Computed values

When monoclinic Sc$_4$PAsBi$_2$ (P2/m) (at p = 0.5 GPa) is calculated with r2SCAN, the calculated bandgap is 0.0 eV.
We ran PBEsol on SrCo3Al2 (P6/mmm) and found that its atomic volume is 15 Å^3/atom.
We ran HSE06 on rhombohedral ordered GeSe$_{0.5}$Te$_{0.5}$ (R3m) (biaxially strained by +3% in the (0001) plane) and found that its calculated bandgap is 0.9 eV.
When Ti2Pt2GeSi (R3m) is calculated with LDA, the elastic-constant Debye temperature T$_D$ is 352.6 K.
We ran PBEsol on MgZrF6 (C2/m) and found that its low-frequency dielectric constant is 6.
We ran vdW-DF2 on orthorhombic LaZnSi (Imma) (remark: doubtful: it includes the strain energy of another functional's geometry) and found that its ΔH$_f$ is -0.5 eV/atom.
We ran r2SCAN on monoclinic CsAlSe$_2$ (C2/c) and found that its orientationally averaged effective hole mass (harmonic average) is 1.517 m₀.
We ran PBEsol on orthorhombic MoWO$_5$ (Amm2) and found that its average DOS within approximately ±0.2 eV of the Fermi level is 0.316 states/eV per atom, its isotropic shear modulus μ (Hill approximation) is 90.25 GPa, its VRH Young's modulus is 240.2 GPa, its Poisson's ratio (Hill) is 0.331, its isotropic aggregate V$_P$ is 7.381 km/s and its transverse wave speed c$_T$ in a polycrystalline solid is 3.714 km/s.
When monoclinic Sc$_3$AsS$_2$Se$_4$ (Cm) is calculated with MACE-MPA-0+D3(BJ) (machine-learned potential), the isotropic shear modulus μ (Hill approximation) is 29.66 GPa, the VRH Young's modulus is 73.24 GPa and the Poisson's ratio (Hill) is 0.235.
We ran rSCAN on K2HfH6 (P-62m) (+1% biaxial strain in the (0001) plane) and found that its atomic volume is 13 Å^3/atom.
We ran PBEsol on monoclinic Zn$_8$S$_6$TeSe (Pm) and found that its wavenumber of the lowest-lying optical phonon at the Brillouin zone centre (negative if imaginary) is 55.84 cm^-1, its average electronic part of the relative permittivity is 6.581 and its n$_∞$ (orientational average) is 2.565.
When monoclinic Sr$_3$Ca$_3$GeO$_8$ (C2/m) (biaxially strained by -3% in the (001) plane) is calculated with r2SCAN (remark: without LO-TO splitting), the ω$_{max}$(Γ) is 594 cm^-1.
We ran r2SCAN on orthorhombic molybdenum trisulfide (MoS$_3$) (Imma) (biaxially strained by +1% in the (001) plane) and found that its unit cell dimension a is 6.898 Å, its lattice parameter b is 8.136 Å, its unit cell dimension c is 5.536 Å, its mass density is 4.108 g/cm³, its mean NN distance is 2.247 Å and its d$_{min}$(Mo–first shell) is 2.331 Å.
We ran r2SCAN on hexagonal VMo$_3$N$_4$ (P$\bar{6}$m2) (strained +2.4% in shear between [0001] and [1$\bar{1}$00]) and found that its total EPC strength λ is 0.964 and its electron mean free path λ (300 K) is 3.352 nm.
When BaPtNiAs2 (I-4m2) is calculated with AM05, the ΔH$_f$ is -0.7 eV/atom.
When Ba6SrCa2Zn3 (Cmm2) (+1.5% biaxial strain in the (001) plane) is calculated with PET-MAD-S 1.6 (machine-learned potential), the energy relative to the unstrained structure is 1.948 meV atom⁻¹ and the mean in-plane stress σ$_∥$ (positive = tensile) is 0.457 GPa.
We ran MS1 on tetragonal Sc$_2$InGa$_2$N$_5$ (I4mm) and found that its calculated smallest valence-to-conduction band gap at the same k-point is 0.727 eV.
When cubic CdY$_2$Ag (Fm$\bar{3}$m) is calculated with PBEsol (remark: without LO-TO splitting), the ω$_{max}$(Γ) is 143 cm^-1.
When Na2CdBr4 (Cmmm) is calculated with PBEsol+D3(BJ), the ΔH$_f$ is -1.5 eV/atom.
When Ba3SrAg4Se6 (Cm) (-0.5% biaxial strain in the (100) plane) is calculated with r2SCAN (remark: without LO-TO splitting), the ω$_{max}$(Γ) is 174 cm^-1.
When tetragonal CaLa$_2$SnO (P4/mmm) is calculated with optB88-vdW (remark: doubtful: it includes the strain energy of another functional's geometry), the ΔH$_f$ is -1.6 eV/atom.
When B19 TiAu (Pmma) (+1% biaxial strain in the (001) plane) is calculated with EAM (force field), the wavenumber of the lowest-lying optical phonon at the Brillouin zone centre (negative if imaginary) is 50.65 cm^-1.
We ran LDA on NbVCu2Ge4 (P4mm) and found that its calculated bandgap is 0.0 eV.
When hexagonal yttrium dialuminide (YAl$_2$) (P6/mmm) is calculated with MACE-MPA-0 (machine-learned potential) (remark: without LO-TO splitting), the ω$_{max}$(Γ) is 342 cm^-1.
When tetragonal ordered GeS$_{0.4}$Se$_{0.6}$ (I4/mmm) is calculated with BEEF-vdW, the atomic volume is 23 Å^3/atom.
We ran r2SCAN on monoclinic In$_2$GaAlP$_4$ (Cm) (biaxially strained by -1.2% in the (100) plane) and found that its wavenumber of the lowest-lying optical phonon at the Brillouin zone centre (negative if imaginary) is 63.68 cm^-1, its average electronic part of the relative permittivity is 8.871 and its n$_∞$ (orientational average) is 2.978.
When tetragonal Al$_5$P$_2$AsN$_2$ (I$\bar{4}$m2) is calculated with PBEsol, the electron band mass is 0.35 m₀.
When rock-salt MgSe (Fm-3m) (+1.2% uniaxial strain along [001]) is calculated with r2SCAN, the energy relative to the unstrained structure is 0.944 meV atom⁻¹ and the σ$_{uniaxial}$ (tensile > 0) is 1.207 GPa.
We ran HISS on SrHfCoAs2 (I-4m2) and found that its net spin moment is 0.3 Bohr magnetons per atom.
We ran PBEsol on cinnabar-type mercury selenide and found that its atomic volume is 25 Å^3/atom. When HgSe (F-43m) is measured, the volume is 28.07 Å³/atom (diffraction).
We ran evGW0@PBEsol on monoclinic Na$_2$YBiTe$_4$ (P2/m) and found that its calculated bandgap is 2.0 eV.
We ran vdW-DF2 on tetragonal tricalcium aluminate (Ca$_3$Al$_2$O$_6$) (I4/mmm) and found that its ΔH$_f$ is -3.4 eV/atom. When Ca3Al2O6 (Pa-3) is measured, the formation enthalpy is -3587.8 kJ/mol (298.15 K).